r²SCAN predicts that TaTi$_{3}$Ge$_{2}$Si$_{6}$ (C2) has an atomic volume of 14 A^3/atom.
Measurements on undoped MoTe2 (2H, P63/mmc) find a band gap of 1.0 eV. HSE06 predicts that a neutral Mo vacancy in 2H-MoTe2 (P63/mmc) (24-atom cell) (remark: doubtful: the step to a band edge, which was taken from another method's bands, may not hold here) has a calculated largest spacing between adjacent energy levels near the Fermi level of 0.238 eV and a calculated HOMO-LUMO energy gap ΔE$_{HL}$ of 0.238 eV.
PBE gives the (110) surface plane of YScN$_{2}$ (P4/mmm) (film 11.8 angstroms in thickness) a CBM depth below vacuum of 3.1 eV.
PBEsol gives the (110) surface plane of WReB (Fmmm) (film 8.1 angstroms in thickness) a N(E) within ~0.2 eV of E$_{F}$ of 0.733 states/eV per atom.
PBEsol gives a neutral oxygen interstitial (O$_{\mathrm{i}}$) in barium aluminum tantalate (P4/mmm) (30-site supercell, all Δμ = 0 relative to the elemental phases) (remark: doubtful: it includes the strain energy of another functional's geometry) a formation energy E$_{f}$ of 1.7 eV.
CHGNet 0.3.0 (machine-learned potential) gives SnGeSTe (R3m) an atomic volume of 27 A^3/atom.
PBEsol gives the (001) surface plane of FeSi-type AuBe (film 9.3 angstroms in thickness) (remark: doubtful) a N(E) within ~0.2 eV of E$_{F}$ of 0.265 states/eV per atom.
PBE gives B$_{4}$N$_{3}$P (Cm) a CBM effective mass of 0.36 m_0.
PBE predicts that the (010) surface of α-ZrSi (Pnma) (7.5 Å film) has a work function of 3.5 eV.
optB88-vdW predicts that a neutral iron-on-zinc antisite defect (Fe$_{\mathrm{Zn}}$) in zinc iron oxide (I4$_{1}$/amd) (28-site supercell) (remark: doubtful: the moment doesn't fit the electron count, so bands are partly filled on this k-mesh) has a total magnetization of the cell of 5.065 Bohr magnetons and a maximum local spin moment of 3.770 Bohr magnetons.
PET-OMat-S+D3(BJ) (machine-learned potential) predicts that WMoS$_{3}$Te (Pm) has an atomic volume of 19 A^3/atom.
HSE06@PBE predicts that a freestanding sheet of HgI2-type zinc(II) chloride (layer count 5) has a calculated E$_{g}$ of 5.3 eV.
PBEsol gives a cadmium-on-magnesium substitution (Cd$_{\mathrm{Mg}}$) in MgPd$_{5}$P (P4/mmm) (sublattice concentration 1/4) a N(E) within ~0.4 eV of E$_{F}$ of 0.333 states/eV per atom.
r²SCAN gives a sheet of InS a CBM depth below vacuum of 4.4 eV.
optB86b-vdW gives the (111) surface plane of L12 TiZn$_{3}$ (Pm$\bar{3}$m) (film 11.1 angstroms in thickness) a work function of 4.0 eV.
PBEsol predicts that the (100) surface plane of ZrPtSi$_{2}$ (Pmn2$_{1}$) (film 8.1 angstroms in thickness) has a specific surface energy of 1.4 J/m2.
optB88-vdW gives W substituting for Mo in Sr2ZnMoO6 (I4/m) (1 in 4) (remark: doubtful: it includes the strain energy of another functional's geometry) a substitution energy of -0.7 eV.
PBE gives ZnGeHf$_{2}$O$_{6}$ (R3) (remark: doubtful: it includes the strain energy of another functional's geometry) an enthalpy of formation of -2.4 eV per atom.
PET-OMAD-S+D3(BJ) (machine-learned potential) predicts that Sn$_{3}$S$_{4}$Se$_{2}$ (Cm) has a bulk elastic modulus of 43 GPa.
rVV10 predicts that a freestanding sheet of WSeTe (P6$_{3}$mc) (1L nanosheet) (remark: doubtful) has a CBM depth below vacuum of 3.4 eV.
PBE+D3(BJ) predicts that the (0001) surface plane of corundum-type gallium sesquioxide (film 6.8 angstroms in thickness) has a valence band maximum below the vacuum level of 7.1 eV.
r²SCAN predicts that a neutral Li vacancy in LiHg3 (P63/mmc) (24-atom cell) has a mean outward NN displacement Δr around the defect of -0.029 Å and a maximum displacement of a host atom from its unrelaxed position of 0.060 Å.
MACE-MPA-0 (machine-learned potential) predicts that the (010) surface of Zn2NCl (Pna21) (10.9 Å film) has a specific surface energy of 0.7 J/m2.
Measurements on KMnAs (P4/nmm) find an ordered moment of 4.03 μB (for Mn, at 14 K, by neutron diffraction). PBEsol predicts that KMnAs (P4/nmm) has a N(E) within ~0.4 eV of E$_{F}$ of 0.159 states/eV per atom and a maximum local spin moment of 3.508 Bohr magnetons.